Calculated properties

SevenNet-0 (machine-learned potential) run on trigonal Mg₄As₂O₉ (space group P-3) finished: V/N = 10.2 A^3/atom
PBE+D3(BJ) run on La3Al (space group Pm-3m) finished: V/N = 29.3 A^3/atom
MEAM (force field) run on L10 NiFe (space group P4/mmm) finished: V/N = 11.5 A^3/atom [expt.: volume 11.49 Å³/atom (diffraction)]
PBEsol run on cubic Mg₃CdO₄ (space group Pm-3m), at 4.5 GPa finished: V/N = 10.3 A^3/atom
optB88-vdW run on orthorhombic Pb₁₁Bi (space group Pmm2), -1.6% uniaxial strain along [001] finished: V/N = 33.3 A^3/atom
PBEsol run on tetragonal Pb₂RuTaO₆ (space group P4/mmm), +2% uniaxial strain along [001] finished: V/N = 12.9 A^3/atom
vdW-DF run on Ge3Si (space group P-4m2) finished: V/N = 24.5 A^3/atom
PBEsol run on B2 NiMn, at 20 GPa finished: V/N = 10.8 A^3/atom [expt.: NiMn (Pm-3m) at ambient pressure: volume 13.23 Å³/atom (diffraction)]
PBE run on cubic perovskite barium zirconate, at 1.5 GPa finished: V/N = 15.1 A^3/atom [expt.: BaZrO3 (Pm-3m) at ambient pressure: volume 14.73 Å³/atom (diffraction)]
PBEsol run on hexagonal MnMo₃P₄ (space group P-6m2) finished: V/N = 13.5 A^3/atom
PET-OMat-S (machine-learned potential) run on tetragonal ZnSe (zinc selenide) (space group P4₂/mnm) finished: V/N = 24.9 A^3/atom [expt.: ZnSe (F-43m): volume 22.76 Å³/atom (diffraction)]
GFN1-xTB (tight binding) run on Ge4Si3C (space group P3m1) finished: V/N = 20.8 A^3/atom